Crystal	Space group	Case	measured	Method	Remark	Result
triclinic LiAgIn$_{2}$Se$_{3}$Te	P1	-	-	PET-MAD-S 1.6 (machine-learned potential)	-	heat of formation -0.74 eV/atom
orthorhombic Cs$_{2}$Pd$_{2}$CoS$_{4}$	Fmmm	-	-	DFT-PBEsol	-	θ$_{D}$^el 148.7 K
A15 Ta$_{3}$Au	-	-0.5% isotropic strain within the (001) plane	unstrained Ta3Au (Pm-3n): volume = 17.78 Å³/atom (diffraction)	DFT-HSE06	-	average volume per atom 17.6 Å³/atom
monoclinic Pb$_{2}$Cd$_{2}$S$_{3}$Te	Pm	under uniaxial strain of +1.5% in the [010] direction	-	r2SCAN+SOC	-	average volume per atom 30.4 Å³/atom
rhombohedral Mg$_{2}$HgZn$_{2}$Te$_{5}$	R3m	at 1 GPa	-	DFT-HSE06	-	calculated smallest direct gap 1.505 eV
orthorhombic ScInAuAl	Pmmm	-	-	DFT-PBEsol	doubtful	Fermi-surface average of v$_{F}$ 6.757 10⁵ m/s
tetragonal Ga$_{3}$AsN$_{2}$	I$\bar{4}$m2	-	-	DFT-r2SCAN	-	calculated band-gap energy 0.00 eV
orthorhombic ordered Ga$_{0.625}$Al$_{0.375}$Sb	Amm2	-	-	DFT-r2SCAN	-	harmonic average of the effective mass of holes over crystal directions 0.117 mₑ
Sn2GeS5Se	P3m1	-	-	rVV10	-	incompressibility 37 GPa
monoclinic LaRh	P2$_{1}$/m	-	-	DFT-r2SCAN	-	lattice constant a 3.967 Å; b-axis lattice constant 4.142 Å; unit cell dimension c 6.080 Å; ρ 8.503 g/cc; mean nearest-neighbour distance 2.912 Å; average distance from La to its 7 nearest neighbors 3.056 Å
rhombohedral YNiAgZn	R3m	-	-	DFT-r2SCAN	-	lowest q = 0 optical phonon frequency ν$_{opt}$ (minus sign if imaginary) 95.41 cm⁻¹
trigonal HfZr$_{3}$Se$_{6}$Te$_{2}$	P3m1	-0.75% isotropic strain within the (0001) plane	-	HSE06+D3(BJ)	-	average volume per atom 24.5 Å³/atom